{"formula": "Ir5In3S12", "sg": "Cc", "xc": "HSE06", "computed least direct gap [eV]": 1.53}
{"formula": "V2NbO6", "sg": "Pc", "xc": "r2SCAN+U", "computed least direct gap [eV]": 0.38}
{"formula": "CdMgI4", "sg": "P-3m1", "xc": "HSE06", "computed least direct gap [eV]": 3.68}
{"formula": "Nb4HfO8", "sg": "Cmce", "xc": "HSE06", "computed least direct gap [eV]": 1.47, "density [g/cm³]": 7.13}
{"formula": "Cs2MgCd2Te4", "sg": "Pnma", "xc": "HSE06", "computed least direct gap [eV]": 2.70}
{"formula": "wurtzite zinc(II) oxide", "sg": "P6_3mc", "measured": "band gap 3.24 eV (powder, diffuse reflectance)", "xc": "HSE06", "computed least direct gap [eV]": 2.53}
{"formula": "TlBr3", "sg": "Cccm", "xc": "HSE06", "computed least direct gap [eV]": 2.49}
{"formula": "MgTeSe", "sg": "Pmn2_1", "xc": "HSE06", "computed least direct gap [eV]": 1.23}